calcite-type magnesium carbonate; r²SCAN0; electronic permittivity 2.56
B4 Cr3 in Immm, No. 71; revPBE+D3; spin moment of Cr 0.00 μB
barium manganese tetrafluoride (BaMnF4) in Cmc21, No. 36; LAK; isotropic shear modulus 23.7 GPa; isotropic Young's modulus 62.9 GPa; isotropic Poisson's ratio 0.330; elastic constant C11 147 GPa; elastic constant C12 43.4 GPa; elastic constant C13 64.4 GPa
calcite-type iron(III) borate in R-3c, No. 167; LAK; theoretical least direct gap 2.12 eV
B11 TiAg in P4/nmm, No. 129; MS2; volume 16.9 Å³/atom; vs lab value: TiAg (P4/mmm): volume = 17.17 Å³/atom (diffraction)
tantalum(V) chloride (TaCl5) in C2/m, No. 12; DFT (r2SCAN); formation energy -1.59 eV/atom; vs lab value: formation enthalpy = -205.05 kcal/mol (298 K, chlorination calorimetry)
tetragonal thallium monoselenide; r²SCAN+rVV10; cohesive energy 2.90 eV per atom
trinickel tellurate (Ni3TeO6) in R3, No. 146; DFT (PBEsol); theoretical least direct gap 0.36 eV; vs lab value: band gap = 2.6 eV (single crystal, optical transmittance)